Computed values

Calculations on ReFe (C2/m, #12) with DFT-r2SCAN yield a mean density of states in a window of roughly ±0.2 eV centred on EF of 0.998 states/eV per atom and an average band velocity magnitude at EF of 3.449 10⁵ m/s.
With DFT-PBEsol, we obtain for Sr3Sb2O4Te2 (R-3m) (remark: doubtful: it includes the strain energy of another functional's geometry) an enthalpy of formation of -1.6 eV per atom.
With DFT-PBEsol, we obtain for FeIn5 (I4/mcm, #140) a bulk elastic modulus of 60 GPa.
With revTPSS, we obtain for CoCuO4 (Cmmm) a mean density of states in a window of roughly ±0.2 eV centred on EF of 0.670 states/eV per atom, a spin polarization ratio near the Fermi energy of -24.77 % and a largest on-site spin moment of 0.960 μ_B.
Calculations on ordered Cd0.25Mg0.75S0.625Te0.375 (P3m1, #156) ((0001)-plane biaxial strain: +1%) with r²SCAN+rVV10 yield a CBM effective mass of 0.28 m_0.
Calculations on Al2W3Ni (C2, #5) (at p = 8 GPa) with DFT-r2SCAN yield a mean density of states in a window of roughly ±0.2 eV centred on EF of 0.695 states/eV per atom.
With DFT-PBEsol, we obtain for Pt16BiAs (C2/m, #12) a cell volume per atom of 16 Å³ per atom.
With PET-OMAD-S (machine-learned potential), we obtain for ordered In0.6Al0.4As0.4Sb0.6 (R3m, #160) a lowest zone-center optical phonon frequency (negative if imaginary) of 28.01 cm^-1.
With r²SCAN+rVV10, we obtain for C6H14Fe2N4O4Se2 (P-1, #2) a cell volume per atom of 11 Å³ per atom.
With DFT-PBEsol, we obtain for Cs2YScSe4 (P-3m1, #164) ((11-20)-plane biaxial strain: +1.2%) a theoretical minimum direct band gap of 1.969 eV.
Measurements on Li0.5Ag0.5GaSe2 (alloy, I-42d) find a band gap of 2.2 eV. With HISS, we obtain for LiAgGa2Se4 (I-4, #82) a theoretical minimum direct band gap of 2.829 eV, a reciprocal of the direction-averaged inverse hole effective mass of 0.504 m_0, a Voigt–Reuss–Hill shear modulus of 21.14 GPa, a Young's modulus (Voigt–Reuss–Hill average) of 55.50 GPa, an elastic stiffness c11 of 68.99 GPa and an elastic stiffness c12 of 36.64 GPa.
With DFT-PBEsol, we obtain for Ag2CdSiSeTe3 (Cm, #8) (Cm ordering, 50% unlike pairs) a cell volume per atom of 29 Å³ per atom.
Calculations on La2YBiO4Te2 (Amm2, #38) with DFT-PBEsol (remark: doubtful) yield a CBM effective mass of 1.22 m_0.
Calculations on RuNiF6 (R-3, #148) (in the FeNiF6 lattice) with AM05 yield a net magnetization of 0.5 Bohr magnetons per atom.
With OFR2, we obtain for MnRh2WO8 (Cmmm, #65) a mean density of states in a window of roughly ±0.4 eV centred on EF of 0.408 states/eV per atom, a spin polarization ratio near the Fermi energy of 20.92 % and a largest on-site spin moment of 2.803 μ_B.
With PBE+U, we obtain for LaMnWO6 (Cc, #9) an enthalpy of formation of -2.7 eV per atom.
Calculations on WPt5 (P4/mmm, #123) (at p = 4 GPa) with DFT-r2SCAN yield an a of 2.751 Å, a lattice parameter c of 12.02 Å, a mass density of 21.17 g/cc, a mean NN distance of 2.741 Å, a minimum distance from Pt to its nearest neighbors of 2.732 Å and a maximum first-shell bond length around platinum of 2.854 Å.
With M06-SX, we obtain for VPtS3Se (P3m1, #156) (AFM, alternating (10-10) planes) a theoretical bandgap energy of 0.0 eV.
Calculations on ordered Ba0.8Ca0.2O (I4/m, #87) with DFT-PBEsol yield a cell volume per atom of 19 Å³ per atom.
Experimentally, C7H8O (P21) has a volume of 9.56 Å³/atom (210 K, diffraction). Calculations on C7H8O (P21) with MACE-MPA-0+D3(BJ) (machine-learned potential) yield a cell volume per atom of 9 Å³ per atom.
Calculations on Mn2FeNi3 (P4/mmm, #123) with DFT-PBEsol yield a mean density of states in a window of roughly ±0.2 eV centred on EF of 1.205 states/eV per atom, a spin polarization ratio near the Fermi energy of 31.84 %, a largest on-site spin moment of 2.441 μ_B, a MCA energy (positive for easy-axis anisotropy) of 0.017 meV/atom, a magnetocrystalline anisotropy energy density (positive for an easy axis) of 0.263 MJ/m³ and an orbital magnetic moment of the most magnetic element of 0.053 μ_B.
With DFT-PBEsol, we obtain for WV3O8 (Cmmm, #65) ((001)-plane biaxial strain: +1%) a mean density of states in a window of roughly ±0.4 eV centred on EF of 0.503 states/eV per atom, a spin polarization ratio near the Fermi energy of 49.29 %, a largest on-site spin moment of 1.339 μ_B, an E_strain of 2.419 meV/atom and a direction-averaged in-plane stress σip (positive for tension) of 4.141 GPa.
Calculations on Cu2CdSiTe4 (Aem2) with PBEsol+D3(BJ) (remark: doubtful: the gap is so narrow that the bands may be inverted) yield a reciprocal of the direction-averaged inverse hole effective mass of 0.135 m_0.
Experimentally, C4H6Cl10Si4 (P-1) at ambient pressure has a volume of 18.94 Å³/atom (293 K, diffraction). Calculations on C4H6Cl10Si4 (P-1) (at 2 GPa) with r²SCAN+D3(BJ) yield a cell volume per atom of 16 Å³ per atom.
With OFR2, we obtain for BaTiP2 (R-3m, #166) an enthalpy of formation of -1.1 eV per atom.
With mBEEF, we obtain for MgHg2SSe2 (Cmc21, #36) a theoretical bandgap energy of 0.9 eV.
Calculations on Y4TiSb5 (I4/m, #87) with mBEEF (remark: doubtful: it includes the strain energy of another functional's geometry) yield an enthalpy of formation of -1.0 eV per atom.
Calculations on La2YIn3Se6 (C2/m, #12) with DFT-r2SCAN yield a vt (polycrystal) of 1.938 km/s and a θD from elastic constants of 205.0 K.
Calculations on La2Pt (R-3m, #166) with DFT-PBEsol yield an enthalpy of formation of -0.7 eV per atom.
Calculations on TaW5Mo (Fmm2, #42) with DFT-PBEsol yield a mean density of states in a window of roughly ±0.2 eV centred on EF of 0.412 states/eV per atom.
With r²SCAN+rVV10, we obtain for NbW3Se5Te3 (P3m1) (+3% uniaxial strain along [0001], other dimensions held) a mean NN distance of 2.602 Å, a minimum distance from Se to its nearest neighbors of 2.548 Å and a maximum first-shell bond length around selenium of 2.571 Å.
With HSE12s, we obtain for Ta7Pt6 (R-3m) a mean density of states in a window of roughly ±0.4 eV centred on EF of 0.517 states/eV per atom.